Formula & Symmetry & System & observed & Functional & Remark & Result \\
\hline
MgCd$_7$Zn$_8$Se$_8$S$_8$ & #1 & - & - & r²SCAN & - & mass density 4.85 g/cm³; decomposition energy ΔE$_d$ (compound minus competing phases) 85 meV atom⁻¹; cohesive energy E$_c$ 2.86 eV atom⁻¹ \\
FeTi5Nb18O36 & P3 & - & - & r2SCAN+U & the magnetic order is undecided & magnetization M 0.07 μ_B/atom \\
Bi3InTa12O36 & Cm & (110) surface & - & r²SCAN & - & γ$_{surf}$ 1.13 J m⁻² \\
(3 0 1)-oriented Sr$_2$SiO$_4$ surface & #62 & - & - & r²SCAN & - & γ$_{surf}$ 0.98 J m⁻² \\
La4Pb3 & I-43d & - & - & GGA-PBEsol & - & B$_0$ 49 GPa \\
(0 1 2)-oriented ScHf$_3$Si$_4$ surface & #6 & - & - & RPBE & on the ScHfSi2 side of (012), next to Hf, Sc and Si, at a higher saddle than the lowest, with the bond at 1.89 Å & RPBE transition-state energy for N$_2$ dissociation 0.876 eV \\
(3 1 2)-oriented TiRh$_4$Be$_3$ surface & #123 & - & - & r²SCAN & - & γ$_{surf}$ 2.73 J m⁻² \\
LiPdAu$_2$O$_4$ & #12 & - & - & r²SCAN & - & mass density 10.05 g/cm³; decomposition energy ΔE$_d$ (compound minus competing phases) 25 meV atom⁻¹; cohesive energy E$_c$ 3.67 eV atom⁻¹; DOS at the Fermi level 0.41 per eV per atom \\
(2 0 1)-oriented Bi$_2$TeSe$_6$ surface & #12 & - & - & r2SCAN+D4 & - & γ$_{surf}$ 0.20 J m⁻² \\
Y$_2$AuGe & #38 & - & - & PBEsol, for its lowest face & - & specific surface energy 0.96 J m⁻²; Φ 2.92 eV \\
K$_4$Ge$_2$Si$_3$O$_{12}$ & #167 & - & - & evGW0 & - & calculated band gap 6.42 eV \\
SrRuO$_4$ & #88 & - & - & r²SCAN & - & elongation of the equilibrium morphology 1; particle flatness (Wulff model) 1.34; percentage of total facet area from the dominant form in the equilibrium morphology 54 %; surface energy weighted by Wulff facet area fractions 0.539 J m⁻²; formation energy of a 5 nm nanoparticle -1.745 eV atom⁻¹; equilibrium morphology sphericity 0.90 \\
KSbTeO$_6$ & #188 & - & - & r2SCAN+rVV10 & - & formation energy per atom -1.54 eV atom⁻¹ \\
Hg$_3$ZnTe$_4$ & #121 & - & - & r2SCAN+rVV10 & - & atomic volume 33.0 Å³/atom \\
MgRhO$_3$ & #11 & - & - & r²SCAN & - & formation energy per atom -1.66 eV atom⁻¹ \\
KLaCr$_2$O$_8$ & #14 & P replacing Cr (P$_{\mathrm{Cr}}$) & - & the study of a defect (r2SCAN, along one configuration coordinate) & - & defect electron-phonon coupling strength (Huang-Rhys S) 14.8; acceptor-related photoluminescence bandwidth (room temperature) 0.627 eV \\
MnP-type NiSi & #62 & - & bulk modulus = 165 GPa (powder, 300 K, synchrotron X-ray diffraction in a diamond anvil cell) & r²SCAN & - & B$_0$ 181 GPa \\
Re$_3$Pd & #194 & - & - & r²SCAN & - & B$_0$ 326 GPa \\
Mg$_2$CdTe$_3$ & #9 & - & - & r2SCANh & - & magnetization M 0.00 μ_B/atom \\
(1 0 2)-oriented Sc$_2$AgAl surface & #123 & - & - & r²SCAN & - & γ$_{surf}$ 1.27 J m⁻² \\
Mg$_{24}$Ni$_7$PdO$_{32}$ & #221 & - & - & r2SCAN+U & - & shear modulus μ 127 GPa; Young's modulus of elasticity 307 GPa \\
(1 1 0)-oriented FePd$_8$ surface & #139 & - & - & r²SCAN & - & γ$_{surf}$ 1.67 J m⁻² \\
WOF$_4$ & #79 & - & WOF4 (monoclinic, C2/m): density = 5.07 g/cm³ (298 K) & r2SCAN+rVV10 & - & mass density 5.80 g/cm³; decomposition energy ΔE$_d$ (compound minus competing phases) -19 meV atom⁻¹; cohesive energy E$_c$ 5.28 eV atom⁻¹ \\
Zr$_4$Si$_3$Sb$_5$ & #111 & - & - & r²SCAN & - & formation energy per atom -0.63 eV atom⁻¹ \\